antifluorite Mg2Ge in Fm-3m, on the r2SCAN structure | HSE06 | theoretical least direct gap: 1.75 eV; vs experiment: smallest direct gap 1.6 eV (fluorite, Γ15 to Γ1 transition, from optical spectra)
B3 AlP | BEEF-vdW (remark: without LO-TO splitting) | highest zone-center phonon: 430 cm⁻¹; vs experiment: zone-centre TO phonon 13.2 THz
KAg2PS4 in I-42m | revTPSS | formation energy: -0.43 eV per atom
PtPb in P63/mmc | BEEF-vdW, with its ensemble's spread | formation energy: -0.20 eV per atom; vs experiment: formation enthalpy -69 kJ/mol (give or take 0.034, by direct synthesis calorimetry)
B6P in #166 | r2SCAN+rVV10 | longitudinal speed of sound: 13.5 km/s | transverse speed of sound: 8.82 km/s | Debye temperature: 1399 K; vs experiment: Debye temperature 1160 K (boron carbide type, from elastic constants, sound velocities)
orthorhombic NdFeO3 | HSE06 | volume: 11.8 Å³ per atom; vs experiment: volume 11.82 Å³/atom (293 K, diffraction)
tetragonal TlInTe2 in #140 | BLYP | formation energy: -0.41 eV per atom
K3GdF6 in #14 | revPBE+D3 (remark: the highest polar mode's) | TO phonon at Γ: 356 cm⁻¹